Computed values

| formula | symmetry | case | theory | result | experiment |
|---|---|---|---|---|---|
| In4O4SeS | No. 187 | +1% isotropic strain within the (0001) plane | r2SCAN | lattice constant a 3.707 Å; c 13.05 Å; density 6.783 g/cm3; mean nearest-neighbor separation 2.334 Å; minimum distance from In to its nearest neighbors 2.209 Å; maximum first-shell In–neighbour separation r_max 2.254 Å | - |
| ordered GeS0.5Se1.5 | No. 5 | -1.2% isotropic strain within the (001) plane | r2SCAN | lattice constant a 8.219 Å; b 9.296 Å; c 8.427 Å; density 4.274 g/cm3; mean nearest-neighbor separation 2.311 Å; minimum distance from Se to its nearest neighbors 2.362 Å | - |
| Ga3P2N | No. 36 | - | PBEsol | lattice constant a 10.86 Å; b 6.234 Å; c 5.905 Å; density 4.737 g/cm3; mean nearest-neighbor separation 2.095 Å; minimum distance from Ga to its nearest neighbors 1.966 Å | - |
| Sn2ZnO3 | No. 35 | pressure: 6 GPa | r²SCAN+D3(BJ) | lattice constant a 5.276 Å; b 15.84 Å; c 4.241 Å; density 6.575 g/cm3; mean nearest-neighbor separation 2.052 Å; minimum distance from Sn to its nearest neighbors 2.167 Å | - |
| InS | - | sheet | PBE | lattice constant a 3.919 Å; mean nearest-neighbor separation 2.551 Å; vertical distance between the top and bottom atoms 5.183 Å; minimum distance from S to its nearest neighbors 2.551 Å; maximum first-shell S–neighbour separation r_max 2.551 Å | - |
| AlB3N3P | No. 25 | - | PBE+D3(BJ) | lattice constant a 2.796 Å; b 6.553 Å; c 5.009 Å; density 2.395 g/cm3; mean nearest-neighbor separation 1.549 Å; minimum distance from N to its nearest neighbors 1.435 Å | - |
| Pb4S2SeTe | Cmmm | - | PBEsol | lattice constant a 8.606 Å; b 12.19 Å; c 4.306 Å; density 8.084 g/cm3; mean nearest-neighbor separation 3.013 Å | - |
| Ta2O5 (ditantalum pentoxide) | No. 59 | +1% isotropic strain within the (001) plane | PBE | lattice constant a 3.908 Å; b 13.26 Å; c 3.887 Å; density 7.287 g/cm3; mean nearest-neighbor separation 1.959 Å; minimum distance from Ta to its nearest neighbors 1.930 Å | unstrained Ta2O5 (α, tetragonal): density 8.53 g/cm³ (X-ray) |
| BaSrRu2O6 | No. 123 | - | PBE | lattice constant a 4.004 Å; c 8.000 Å; density 6.772 g/cm3; mean nearest-neighbor separation 2.158 Å | - |
| ordered Hf0.8Zr0.2C | No. 166 | - | PBE | lattice constant a 3.295 Å; c 40.35 Å; density 11.36 g/cm3; mean nearest-neighbor separation 2.327 Å; minimum distance from C to its nearest neighbors 2.323 Å; maximum first-shell C–neighbour separation r_max 2.346 Å | - |
| rutile titanium(IV) oxide | No. 136 | - | PBEsol | lattice constant a 4.592 Å; c 2.940 Å; density 4.279 g/cm3; mean nearest-neighbor separation 1.943 Å | a = 4.59, c = 2.96 Å (powder, X-ray diffraction), density 4.2 g/cm³ (rutile) |
| WPBr | No. 187 | - | rev-vdW-DF2 | lattice constant a 3.192 Å; c 12.52 Å; density 8.861 g/cm3; mean nearest-neighbor separation 2.559 Å | - |